Calculated properties

At the r2SCAN meta-GGA level, MnSi in Pm-3m shows a calculated energy band gap of 0.00 eV. In experiments on MnSi (P213), the band gap is 0 eV (a metal, no gap). According to HSE06@PBE, Ba2HfO4 in I4/mmm has a calculated energy band gap of 4.98 eV. At the DFT (PBEsol) level, Ni$_4$AgCuSn$_2$ in R$\bar{3}$m, no. 166 (+0.75% uniaxial strain along [0001]) shows a calculated energy band gap of 0.00 eV. According to DFT (PBE), Mg$_3$ZnO$_4$ in P3m1, no. 156 (+3% biaxial strain in the (11-20) plane, other dimensions held) has a calculated energy band gap of 1.88 eV. According to GFN1-xTB (tight binding), MoSSe in Cm (+1.5% biaxial strain in the (100) plane, other dimensions held) (remark: doubtful: it relaxed to a cell whose proportions differ from the given one's by over 8%) has a calculated energy band gap of 0.62 eV. Experiment gives MoSSe (P3m1) an optical gap of 1.68 eV (film, 1 layer, photoluminescence). According to r²SCAN+D3(BJ), rock-salt NaCl in Fm$\bar{3}$m, no. 225 has a calculated energy band gap of 6.11 eV. In experiments on NaCl (Fm-3m), the band gap is 9.0 eV (approximate value). At the DFT (PBEsol) level, cochromite (CoCr$_2$O$_4$) (remark: doubtful) shows a calculated energy band gap of 0.44 eV. Experiment gives it a band gap of 2.5 eV (single crystal, 10 K, optical conductivity onset from reflectivity). According to r2SCAN meta-GGA, Sr$_2$HfFeO$_6$ in Fm$\bar{3}$m, no. 225 (+0.8% biaxial strain in the (001) plane) has a calculated energy band gap of 0.00 eV.